Computed values

Task: estimate the PBEsol result for tetragonal Pb2CaWO6 (I4/m).
Answer: mean atomic volume 14 Å³/atom

Task: estimate the LDA result for rhombohedral MgZnSn2O6 (R3).
Answer: mean atomic volume 11 Å³/atom

Task: estimate the r²SCAN result for cubic Y2CuAu (Fm-3m).
Answer: mean atomic volume 22 Å³/atom

Q: What does r²SCAN give for a Mo-for-Fe substitution in tetragonal AlFeCo2 (P4/mmm) (25% Mo doping)?
A: The mean density of states in a window of roughly ±0.4 eV centred on E_F is 0.367 states/eV per atom, the spin polarization ratio near the Fermi energy is 57.24 %, the total magnetization of the cell is 17.89 Bohr magnetons and the max. atomic spin moment m_s is 3.018 Bohr magnetons.

Task: estimate the PBEsol result for a neutral Sb antisite on the Al site in tetragonal GaAlSb2 (P-4m2) (supercell of 32 atoms) (remark: doubtful).
Answer: total magnetization of the cell 0.143 Bohr magnetons and max. atomic spin moment m_s 0.014 Bohr magnetons

Task: estimate the PBEsol result for a neutral C vacancy in 2H-SiC (P63mc) (48-atom cell).
Answer: mean radial shift ⟨Δr⟩ of the defect's first neighbours (negative if inward) -0.043 Å and largest displacement magnitude among host-lattice atoms 0.101 Å

Task: estimate the r²SCAN result for a neutral Mo vacancy defect (8-fold site) in orthorhombic NbWMo2 (Cmm2) (36-atom cell, μ_i = μ_i(pure element)) (remark: doubtful: it includes the strain energy of another functional's geometry).
Answer: defect formation enthalpy ΔH_f 3.9 eV

Task: estimate the PBEsol result for a N-for-O substitution (next to 1 Mg and 3 Zn) in trigonal MgZnO2 (P3m1) (8.33% N doping) (remark: doubtful: the moment doesn't fit the electron count, so bands are partly filled on this k-mesh).
Answer: calculated widest gap in the density of states around E_F 1.343 eV and calculated E_gap (HOMO-LUMO) 0.000 eV
In experiments on Mg0.5Zn0.5O (alloy), the band gap is 4.5 eV (film, metastable solid solution).

Q: What does r2SCAN+rVV10 give for a neutral O vacancy defect (site 2 of 4) in monoclinic ZrTi3O8 (P2/m) (supercell of 48 atoms)?
A: The total magnetization of the cell is 2 Bohr magnetons and the max. atomic spin moment m_s is 0.252 Bohr magnetons.

Q: What does PBE give for the (010) surface of orthorhombic Ta2O5 (tantalum pentoxide) (Cmmm) (13.1-Å-thick slab)?
A: The calculated smallest direct gap is 1.999 eV.
Measurements on bulk Ta2O5 (Amm2) find a band gap of 4.0 eV (powder, diffuse reflectance).

Q: What does PBEsol give for monoclinic Mg2Cd2Zn3HgTe8 (Cm)?
A: The calculated band gap is 1.0 eV.

Q: What does PET-OMAD-S (machine-learned potential) give for the (100) surface of TiAl2 (Cmmm) (5.9 Å film)?
A: The E_surf is 1.9 J m-2.